Simulation summary

Crystal & Symmetry & Case & Method & Mean atomic volume [Å^3/atom] & observed \\
\hline
clinosafflorite (CoAs$_{2}$) & - & -1% uniaxial deformation along [010] & PBEsol & 14.9 & unstrained CoAs2 (P21/c): volume 15.42 Å³/atom (diffraction) \\
W3MoS2Se6 & Pmm2 & - & r²SCAN+D3(BJ) & 19.9 & - \\